First-principles data

DFT (PBEsol) run on monoclinic ordered Ga₀.₂₅Al₀.₇₅N (Pm) finished: V/N = 10.7 Å3/atom
DFT (PBE) run on PtPdSi2 (Pmc21) finished: V/N = 15.2 Å3/atom
PBE+D3(BJ) run on NbWS2Se2 (Cm) finished: V/N = 18.9 Å3/atom
PET-MAD-S 1.6 (machine-learned potential) run on Ti4VN5 (Immm) finished: V/N = 9.4 Å3/atom
r2SCAN+rVV10 run on monoclinic hafnium tetrachloride (P2/c) finished: V/N = 26.8 Å3/atom [experiment: volume = 27.35 Å³/atom (diffraction)]
PBE+D3(BJ) run on claudetite I (arsenic(III) oxide) finished: V/N = 15.6 Å3/atom [experiment: volume = 15.41 Å³/atom (diffraction)]
SevenNet-0+D3(BJ) (machine-learned potential) run on orthorhombic H₃OF (Pnma) finished: V/N = 8.0 Å3/atom [experiment: volume = 8.03 Å³/atom (diffraction)]
PET-OMat-S (machine-learned potential) run on rhombohedral AgCu₃Mg₂ (R-3m) finished: V/N = 15.7 Å3/atom
GFN1-xTB (tight binding) run on zincblende copper(I) bromide finished: V/N = 24.5 Å3/atom [experiment: volume = 23.03 Å³/atom (diffraction)]
PET-OMAD-S (machine-learned potential) run on Si3Ge (P3m1) finished: V/N = 20.6 Å3/atom
DFT (PBE) run on monoclinic W₃Ge₂Si₄ (C2/m) finished: V/N = 14.3 Å3/atom
RPBE run on tetragonal In₂PN (P-4m2) finished: V/N = 21.3 Å3/atom
SevenNet-l3i5 (machine-learned potential) run on MgAl2 (P-3m1) finished: V/N = 18.6 Å3/atom
PET-OMat-S (machine-learned potential) run on monoclinic ordered Ta₀.₅Nb₀.₅P₂ (Cm) finished: V/N = 16.2 Å3/atom
PBE+D3 run on monoclinic Bi₃SbS₃Te₃ (Cm) finished: V/N = 30.3 Å3/atom
DFT (PBEsol) run on monoclinic NiRuSi₂ (P2₁) finished: V/N = 12.0 Å3/atom
DFT (LDA) run on rhombohedral GeBiSbSe₄ (R3m) finished: V/N = 24.9 Å3/atom
RPBE run on cubic tellurium (Pm-3m) finished: V/N = 33.6 Å3/atom [experiment: Te (P3121): volume = 34.00 Å³/atom (diffraction)]
r2SCAN+rVV10 run on Sc2AlInN4 (Pmm2) finished: V/N = 11.0 Å3/atom
DFT (r2SCAN) run on cubic SnTiBa₂O₆ (Fm-3m) finished: V/N = 13.4 Å3/atom
DFT (r2SCAN) run on cubic BiMg₃Li₄ (Im-3m) finished: V/N = 20.3 Å3/atom
DFT (PBE) run on monoclinic ordered YScAl₀.₅In₁.₅N₄ (P2) finished: V/N = 12.6 Å3/atom
PET-MAD-S 1.6 (machine-learned potential) run on In2PBi (R3m) finished: V/N = 31.6 Å3/atom
PET-OMat-S (machine-learned potential) run on monoclinic CoOsSb₄ (P2/m) finished: V/N = 21.3 Å3/atom
MACE-MPA-0 (machine-learned potential) run on orthorhombic ordered Hf₀.₅Zr₀.₅O₂ (Pmmn) finished: V/N = 11.5 Å3/atom
DFT (PBEsol) run on monoclinic Lu₄S₅O (C2) finished: V/N = 21.1 Å3/atom
PET-OMAD-S (machine-learned potential) run on AgTe3 (Im-3m) finished: V/N = 27.4 Å3/atom [experiment: AgTe3 (R3m): volume = 28.44 Å³/atom (diffraction)]
r2SCAN+rVV10 run on monoclinic HSnPO₃ (Cc) finished: V/N = 13.8 Å3/atom [experiment: volume = 14.62 Å³/atom (295 K, diffraction)]
PET-OMAD-S (machine-learned potential) run on zincblende indium arsenide finished: V/N = 28.3 Å3/atom [experiment: volume = 27.79 Å³/atom (diffraction)]
DFT (PBE) run on Si2GeC (P-4m2) finished: V/N = 15.3 Å3/atom
DFT (PBE) run on CsCl-type PbLi finished: V/N = 22.6 Å3/atom [experiment: volume = 21.84 Å³/atom (diffraction)]
MACE-MPA-0+D3(BJ) (machine-learned potential) run on rhombohedral CdSiN₂ (R3m) finished: V/N = 12.2 Å3/atom